DFT results

Na2Be4(B2O5)(BO3)2 in P1 / PBE0 / formation energy -2.61 eV/atom
columbite-type MgNb2O6 / RPBE / volume 12.0 Å³/atom; vs experiment: volume 11.31 Å³/atom (diffraction)